Calculated properties

At the r2SCAN+SOC level, a (10-10)-oriented surface of TiRuP [P-62m] (21.5 Å film) shows an electronic density of states near the Fermi level (within about 0.2 eV) of 0.673 states/eV per atom.

At the HSE06 level, a (100)-oriented surface of Y5SiSe5 [C2/m] (12.1 Å film) shows an electronic density of states near the Fermi level (within about 0.2 eV) of 0.240 states/eV per atom.

At the vdW-DF3-opt2 level, SrAg2GaSn [Imm2] shows an electronic density of states near the Fermi level (within about 0.2 eV) of 0.487 states/eV per atom.

According to LDA, a (100)-oriented surface of Zr2Ti4MoN7 [C2/m] (9.6 Å film) has an electronic density of states near the Fermi level (within about 0.2 eV) of 0.499 states/eV per atom.

At the r2SCAN+SOC level, a (0001)-oriented surface of rhombohedral samarium oxide fluoride (12.8 Å film) shows an electronic density of states near the Fermi level (within about 0.2 eV) of 0.895 states/eV per atom, a maximum local spin moment of 4.816 μ_B and a magnitude of the largest atomic orbital magnetic moment of 0.705 μ_B.

According to r2SCAN+D3(BJ)-ATM, a (11-20)-oriented surface of MgPt2Zn2Ga2 [R-3m] (4.3 Å film) has an electronic density of states near the Fermi level (within about 0.2 eV) of 0.448 states/eV per atom.

According to HSE06, a (100)-oriented surface of Ta3W2Mo3 [Immm] (4.8 Å film) has an electronic density of states near the Fermi level (within about 0.2 eV) of 0.752 states/eV per atom.

At the r2SCAN+rVV10 level, a (110)-oriented surface of Zr2Co3Si4 [Cmce] (9.6 Å film) shows an electronic density of states near the Fermi level (within about 0.2 eV) of 0.651 states/eV per atom.

According to rev-vdW-DF2, a (10-10)-oriented surface of CaPtGe [P-62m] (12.1 Å film) has an electronic density of states near the Fermi level (within about 0.2 eV) of 0.461 states/eV per atom.

At the r²SCAN level, a (110)-oriented surface of ScZrRuCo [P4mm] (6.7 Å film) shows an electronic density of states near the Fermi level (within about 0.2 eV) of 0.727 states/eV per atom and a spin polarisation in the vicinity of the Fermi level of -14.82 %.

According to PBEsol, the (100) surface of RuCo2CuAl4 [I4/mmm] (3.9 Å film) (remark: doubtful) has an electronic density of states near the Fermi level (within about 0.2 eV) of 0.951 states/eV per atom.

At the SG4 level, a (100)-oriented surface of Sr2Pd2Ga [Fdd2] (7.6 Å film) shows an electronic density of states near the Fermi level (within about 0.2 eV) of 0.735 states/eV per atom.

At the MS-B86bl level, UHg2 [P6/mmm] shows an electronic density of states near the Fermi level (within about 0.2 eV) of 1.199 states/eV per atom, a mean Fermi speed of 2.099 10⁵ m/s, a spin polarisation in the vicinity of the Fermi level of 68.48 % and a maximum local spin moment of 2.990 μ_B.

According to r2SCAN+rVV10, a (100)-oriented surface of Y2Ge5 [Pmmn] (3.9 Å film) has an electronic density of states near the Fermi level (within about 0.2 eV) of 0.269 states/eV per atom.

According to r2SCAN+SOC, the (001) surface of TaPd3 [Pmmn] (14.5 Å film) has an electronic density of states near the Fermi level (within about 0.2 eV) of 0.499 states/eV per atom.

According to HSE06, the (010) surface of La3Au4Sn2 [C2/m] (7.0 Å film) has an electronic density of states near the Fermi level (within about 0.2 eV) of 0.379 states/eV per atom.

According to PBEsol, a (100)-oriented surface of Sc2MoGa5 [I4mm] (9.2 Å film) has an electronic density of states near the Fermi level (within about 0.2 eV) of 0.656 states/eV per atom.

According to LDA, a (11-20)-oriented surface of Ni6In2SnSb [P-6m2] (4.1 Å film) has an electronic density of states near the Fermi level (within about 0.2 eV) of 0.854 states/eV per atom.

At the r2SCAN+rVV10 level, a (110)-oriented surface of MgNi2Ga [P4/mmm] (6.2 Å film) (remark: doubtful) shows an electronic density of states near the Fermi level (within about 0.2 eV) of 0.682 states/eV per atom.

At the rMS-RPBEl level, ZrNiSi [I4/mmm] shows an electronic density of states near the Fermi level (within about 0.2 eV) of 0.674 states/eV per atom.

At the rMS-RPBEl level, a film, in (100) orientation, of Ta2NbAl2 (about 14 Å thick (on the ordered crystal's own axes)) shows an electronic density of states near the Fermi level (within about 0.2 eV) of 0.607 states/eV per atom.

According to vdW-DF-cx, the (001) surface of NbMoSi [Pnma] (4.0 Å film) has an electronic density of states near the Fermi level (within about 0.2 eV) of 0.935 states/eV per atom.

According to r2SCAN+rVV10, a (100)-oriented surface of Ti4Nb4Zn [I4/mmm] (18.7 Å film) has an electronic density of states near the Fermi level (within about 0.2 eV) of 1.198 states/eV per atom.

At the HISS level, a (110)-oriented surface of Mo2IrCo [P4/mmm] (7.6 Å film) shows an electronic density of states near the Fermi level (within about 0.2 eV) of 0.577 states/eV per atom.

At the HSE06 level, CoPt [P4/nmm] (remark: doubtful: the run may have ended in a false, metastable or unconverged electronic or spin state) shows an electronic density of states near the Fermi level (within about 0.2 eV) of 0.489 states/eV per atom, a spin polarisation in the vicinity of the Fermi level of -53.08 % and a maximum local spin moment of 2.277 μ_B. When CoPt (P4/mmm) is measured, the ordered moment is 1.7 μB (for Co, on a powder).

At the r²SCAN level, a (10-11)-oriented surface of RhPt2Sn4 [R-3m] (3.6 Å film) (remark: doubtful: the k-mesh, or the interpolation on it, may be too coarse) shows an electronic density of states near the Fermi level (within about 0.2 eV) of 0.581 states/eV per atom.

At the TM level, a (110)-oriented surface of SrCaPtAu [F-43m] (10.2 Å film) (remark: doubtful) shows an electronic density of states near the Fermi level (within about 0.2 eV) of 0.464 states/eV per atom.

According to PBEsol+SOC, a (100)-oriented surface of FeCoPd2 [I4/mmm] (3.7 Å film) has an electronic density of states near the Fermi level (within about 0.2 eV) of 1.079 states/eV per atom, a maximum local spin moment of 3.123 μ_B and a magnitude of the largest atomic orbital magnetic moment of 0.076 μ_B.

According to HSE06, a (010)-oriented surface of Hf5Zn [Cmmm] (19.4 Å film) has an electronic density of states near the Fermi level (within about 0.2 eV) of 0.829 states/eV per atom.

At the OFR2 level, Ca4ZnAl [P4/mmm] shows an electronic density of states near the Fermi level (within about 0.2 eV) of 0.733 states/eV per atom.

At the r²SCAN level, a (010)-oriented surface of Hf3Ti2TaN6 [C2/m] (9.3 Å film) shows an electronic density of states near the Fermi level (within about 0.2 eV) of 0.423 states/eV per atom.

At the PBEsol level, HfRuCoAl [F-43m] (remark: doubtful) shows an electronic density of states near the Fermi level (within about 0.2 eV) of 0.111 states/eV per atom.